Simulation summary

r2SCAN meta-GGA predicts that RuMn5Ti6 in Immm, No. 71 has a plasma frequency of 4.30 eV, a rms Fermi velocity of 3.55 ×10⁵ m/s, a resistivity times mean free path of 10.5 ×10⁻¹⁶ Ω m², a lowest plasma frequency of 4.00 eV, a highest plasma frequency of 4.79 eV and a resistivity times mean free path along best axis of 8.18 ×10⁻¹⁶ Ω m².
r²SCAN+rVV10 shifted to the HSE06 gap predicts that C11H9F3RuS in P-1 has a refractive index at long wavelengths of 1.78, an electronic permittivity of 3.18, a refractive index at 589 nm of 1.82, a birefringence at long wavelengths of 0.223, a birefringence at 589 nm of 0.257 and a Abbe number of 34.
r2SCAN meta-GGA gives Ni4MgB4 in P4_2/n, No. 86 an absorption of a small sphere in water (400 to 700 nm) of 20 μm²/μm³ and an absorption of a small sphere in water (700 to 1350 nm) of 6.3 μm²/μm³.
HSE06 hybrid DFT gives NpRbCs2O5 in Immm, No. 71 a calculated band gap of 3.03 eV.
r2SCAN meta-GGA gives In3BiSr2O8 in R3m, No. 160 a distance to the next valence band of 0.50 eV.
r²SCAN+rVV10 predicts that In2MgRbCl5 in Immm, No. 71 has a calculated least direct gap of 3.36 eV.
r2SCAN meta-GGA gives RuFe3Y2 in P6_3/mmc, No. 194 a site moments (Y) of -0.40 μB, a site moments (Fe) of 2.78 μB and a site moments (Ru) of 0.63 μB.
r²SCAN+rVV10 gives BiAuYb in P6_3mc, No. 186 a volume of 25.3 Å³ per atom. Experiment gives BiAuYb (F-43m) a volume of 26.74 Å³/atom (diffraction).
r²SCAN+U gives K2Ni2(SO4)3 in P213 a mean Bader basin volume (K) of 19.3 Å³, a mean Bader basin volume (Ni) of 8.8 Å³, a mean Bader basin volume (S) of 3.4 Å³ and a mean Bader basin volume (O) of 14.4 Å³.
r2SCAN meta-GGA gives CaNb2S4 in Pbcm a bulk modulus of 87 GPa.
r²SCAN+rVV10 gives TaAgCs2S4 in Fddd, No. 70 a gap slope with pressure of -52.9 meV/GPa, a calculated gap slope with log volume of 0.95 eV, a calculated least direct gap slope with log volume of 0.02 eV and a hydrostatic bulk modulus of 18.0 GPa.
r2SCAN meta-GGA gives Ni2La2GeP in P-6m2, No. 187 an energy of formation of -1.00 eV per atom.
r²SCAN+rVV10 predicts that BiSb5 in Cc, No. 9 has a calculated band gap with spin-orbit coupling of 0.00 eV.
r2SCAN meta-GGA predicts that SrSc4Pt5 in P4/mmm has a width of hyperbolic range of 0.00 eV and a mean interband ε2 from 800 to 2500 nm of 30.
r2SCAN meta-GGA gives HfTiNbPt in P4mm a plasma frequency of 5.34 eV, a rms Fermi velocity of 5.02 ×10⁵ m/s, a resistivity times mean free path of 9.05 ×10⁻¹⁶ Ω m², a lowest plasma frequency of 4.17 eV, a highest plasma frequency of 5.84 eV and a resistivity times mean free path along best axis of 7.62 ×10⁻¹⁶ Ω m².
r2SCAN meta-GGA predicts that NbTa6 in R-3, No. 148 has a plasma frequency of 7.25 eV, a rms Fermi velocity of 5.41 ×10⁵ m/s, a resistivity times mean free path of 5.44 ×10⁻¹⁶ Ω m², a lowest plasma frequency of 7.19 eV, a highest plasma frequency of 7.28 eV and a resistivity times mean free path along best axis of 5.37 ×10⁻¹⁶ Ω m².